Calculated properties

formula	symmetry	case	functional	remark	result	measured
ordered Sc0.5In0.5N	C2/m	-	PET-OMat-S (machine-learned potential)	-	shear modulus (Hill average) 99.10 GPa; Young's modulus (Hill average) 250.4 GPa	-
Al1 Ga1 O3	R3c	-	HSE06 hybrid DFT	-	calculated band gap 5.78 eV	Al1 Ga1 O3 (alloy, R-3c): band gap 6.45 eV (film, XPS energy-loss onset)
N1 Nb1 P1 Ta1	P1	-	PET-MAD-S 1.6 (machine-learned potential)	-	shear modulus (Hill average) 132.9 GPa; Young's modulus (Hill average) 332.4 GPa; highest zone-centre vibration of the computed cell 517.0 cm⁻¹; energy of mixing from TaNbP2 and TaNbN2 in the Imm2 structure 353.2 meV/atom; Poisson's ratio (Hill average) 0.251; longitudinal speed of sound in a polycrystal 6.394 km/s	-
Mo4 W3	R3m	chromium-on-tungsten substitution (next to 4 Mo and 4 W), 1 in 12	TPSS	-	density of states within about 0.4 eV of the Fermi level 0.574 states/eV per atom	-
ordered Hf0.5Zr0.5O2(010)	P21/m	5.4 Å film	HSE06@PBE	-	electron affinity 1.60 eV	-
Co1 Ir1 Ni2 Si8	C2/m	-	DFT (PBE)	-	calculated band gap 0.00 eV	-
Ge4 Si1 Sn1	P3m1	neutral germanium-on-silicon antisite defect, 24-atom cell, from the pure elements	r2SCAN meta-GGA	-	formation energy -0.13 eV	-
ordered AlAs0.75P0.25	Pm-3m	-	PET-OMat-S (machine-learned potential)	-	bulk modulus 85 GPa	-
CaHfSi2	Amm2	(010) surface, 8.0 Å film	DFT-LDA	-	surface energy 1.77 J/m²	-
C1 Cd1 S1 Si1(11-20)	P3m1	10.0 Å film	DFT (PBEsol)	-	mean distance to the nearest neighbour 2.035 Å; distance between the film's outermost nuclei 9.662 Å; shortest distance between two atoms 1.781 Å	-
Nb1 W2(100)	I4/mmm	6.4 Å film	DFT (PBE)	-	work function 4.24 eV	-
Ag1 S3 Ta1(110)	Cmcm	6.6 Å film	DFT (PBE)	-	mean distance to the nearest neighbour 2.427 Å; distance between the film's outermost nuclei 6.079 Å; shortest distance between two atoms 2.282 Å	-
ordered Ge0.5Si2.5N4	Pm	neutral nitrogen vacancy (site 3 of 8), 28-atom cell	DFT (PBEsol)	-	mean outward shift of the defect site's first shell of neighbours -0.135 Å; largest shift of a host atom 0.373 Å	-
Co9 Ta2 W1	R3m	-	PET-OMat-S (machine-learned potential)	-	formation energy -0.20 eV per atom	-
In2GaPAs2	P3m1	neutral As interstitial, 24-atom cell, from the pure elements	PET-MAD-S 1.6 (machine-learned potential)	-	formation energy 2.48 eV	-
Cr8CN3	C222	-	SCAN	doubtful: it includes the strain energy of another functional's geometry	formation energy -0.20 eV per atom	-
Co2Si-type dinickel germanide(001)	-	10.9 Å film	DFT (PBE)	-	work function 4.49 eV	-
Se4 Sn1 Zr1	P2/m	-	DFT-LDA	without LO-TO splitting	highest zone-center phonon frequency 244 cm⁻¹	-
reidite (ZrSiO4)	I41/a	(101) surface, 12.9 Å film	HSE06@PBE	-	electron affinity 1.53 eV	-
Cl6 Cs1 Pt1 Rb1	F-43m	-	r2SCAN+SOC	-	energy of mixing from Cs2PtCl6 and Rb2PtCl6 in the Fm-3m structure 3.294 meV/atom	-
thortveitite-type magnesium diarsenate(110)	-	10.4 Å film	DFT (PBE)	-	mean distance to the nearest neighbour 1.765 Å; distance between the film's outermost nuclei 9.589 Å; shortest distance between two atoms 1.686 Å	-
corundum-type indium sesquioxide	R-3c	-	HSEsol	-	calculated band gap 2.34 eV	band gap 3.0 eV (corundum type, approximate)
MgZnO2	R-3m	neutral Zn vacancy, 28-atom cell	DFT (PBEsol)	doubtful: the moment doesn't fit the electron count, so bands are partly filled on this k-mesh	calculated widest gap near the Fermi level 2.872 eV; calculated gap between filled and empty levels 0.000 eV	Mg0.5Zn0.5O (alloy): band gap 4.5 eV (film)
CdHgZnTe3	Imm2	-	PBE+D3(BJ)	doubtful: the gap is so narrow that the bands may be crossed or inverted	calculated band gap 0.12 eV	-
gallium(III) antimonide-I	-	-	PBEsol+D3(BJ)	-	calculated gap between filled and empty levels 0.000 eV	-
Ni1 Pt1 Si2(010)	Pmc21	5.9 Å film	DFT (PBE)	doubtful	density of states at the Fermi level 0.880 states/eV per atom	-
SiSn	P1	-	r2SCAN meta-GGA	-	density of states within about 0.4 eV of the Fermi level 0.065 states/eV per atom	-
ordered MgZnSi0.5Ge0.5S4	C2/m	neutral sulfur vacancy (next to 1 Mg, 1 Si and 2 Zn), 28-atom cell	r2SCAN meta-GGA	-	mean outward shift of the defect site's first shell of neighbours 0.662 Å; largest shift of a host atom 1.734 Å	-
L10 PdPt	P4/mmm	neutral palladium vacancy, 32-atom cell	r2SCAN meta-GGA	doubtful	density of states within about 0.4 eV of the Fermi level 1.442 states/eV per atom	-
hafnium oxysulfide (HfOS)	P213	(001) surface plane, 11.3 Å film	DFT (PBEsol)	-	calculated band gap 2.14 eV	-
Heusler NbNi2Al	-	molybdenum-on-niobium substitution, 1 in 8	r2SCAN meta-GGA	-	density of states within about 0.4 eV of the Fermi level 0.630 states/eV per atom	-
ordered W0.5Mo0.5Si2(110)	Cmme	5.9 Å film	rSCAN	-	work function 4.96 eV	-